1. MgZnO2 [P3m1], +1% biaxial strain in the (0001) plane: PBE0@PBE calculated band gap Eg 4.19 eV [measured: MgZnO2 (alloy, P63mc): band gap 4.5 eV (film)]